revTPSS predicts that Cd4Te3Se (P-43m) (at the lattice parameters of Hg4Te3Se) has a reciprocal of the direction-averaged inverse hole effective mass of 0.169 m_0.
DFT-PBE gives PbZn5 (R32) a density of states within about 0.2 eV of the Fermi energy of 0.267 states/eV per atom.
DFT-PBE predicts that a 2D slab of InTaPCl has a mean nearest-neighbour distance of 2.535 Å, a geometric thickness (center to center of the outermost atoms) of 5.930 Å, a lattice parameter a of 3.300 Å and an average Cl-site bond length (3 nearest neighbors) of 2.573 Å.
MACE-MPA-0 (machine-learned potential) predicts that NiRbP3O9 (R3) has a bulk elastic modulus of 38 GPa.
vdW-DF-C09 gives SnWS3Se (P3m1) ((0001) biaxial strain, ε = -2%) a density of states within about 0.2 eV of the Fermi energy of 0.321 states/eV per atom.
DFT-PBEsol gives Ag3Ca3SbPAs (P-6) ((0001) biaxial strain, ε = +1%) a ΔE vs. the undeformed cell of 1.476 meV per atom and an average of the two in-plane principal stresses (tension taken as positive) of 1.143 GPa.
DFT (LDA) gives AuCuSn2 (P-3m1) a calculated band gap of 0.00 eV.
revPBE predicts that BiY3O4Se2 (Amm2) has a CBM effective mass of 0.93 m_0.
DFT-PBE gives AlGaCu2Te4 (I-4) (uniaxial strain ε = +2.4% along [100]) a cell length c of 12.04 Å, a theoretical density of 5.361 g/cm3, a mean nearest-neighbour distance of 2.625 Å, a minimum first-shell coordination distance d_min of Cu of 2.606 Å, a longest Cu–X distance (X = first-shell neighbor) of 2.609 Å and an average strain perpendicular to the loading direction of -0.818 %.
PBE+D3(BJ) gives Sn7MgO8 (I4mm) a V/N of 17.4 Å³/atom.
DFT-PBEsol predicts that layered lithium nickel dioxide (R-3m) ((0001) biaxial strain, ε = -1.5%) (remark: doubtful: the average over energy may be far from the value at the Fermi level itself, and can even change the other way) has a density of states within about 0.2 eV of the Fermi energy of 0.607 states/eV per atom.
r2SCAN+D3(BJ) gives magnesium monosulfide (P6_3mc) a V/N of 22.3 Å³/atom. Measurements on MgS (Fm-3m) find a volume of 17.61 Å³/atom (diffraction).